BiMg2O2(PO4) (Pnma): calculated and measured properties

Volume
- calculated, r2SCAN: 12.28 Å³/atom
- lab: 12.25 Å³/atom (diffraction)